Simulation summary

r²SCAN gives the Ba3 Fe1 N3 (10-11) surface (P63/m) (Ba termination above Ba and N, from the bulk band edges) an ionisation energy of 1.91 eV.

HSE gives the (110) surface of titanite-type CaGe2O5 (C2/c) (ending in O over CaGeO, from the bulk band edges) an ionisation energy of 8.65 eV.

r2SCAN+U gives the Cr1 O6 Se1 Y1 (0001) surface (P-31c) (a half layer of CrSe termination above 3 O, from the bulk band edges) an ionisation energy of 5.33 eV.

HSE gives the N5 Ta3 (001) surface (Cmcm) (a half layer of TaN termination above N, from the bulk band edges) an ionisation energy of 5.86 eV. Measurements on N5 Ta3 (orthorhombic, Cmcm) find an ionisation energy of 6.2 eV (nanostructure, UPS).

r²SCAN gives the O5 Ta2 (102) surface (Pmma) (a half layer of TaO termination above O, from the bulk band edges) an ionisation energy of 6.18 eV.

HSE gives the (001) surface of BiInTe (Pnma) (ending in Te over Bi, In and Te, from the bulk band edges) an ionisation energy of 5.13 eV.

r2SCAN+rVV10 gives the C2H5CuINS (11-20) surface (P31c) (H termination above 2 H, from the bulk band edges) an ionisation energy of 4.13 eV.

HSE predicts that the Br12 Ni1 Sc7 (11-20) surface (R-3) (Br termination above Br, Br and Sc, from the bulk band edges) has an ionisation energy of 4.32 eV.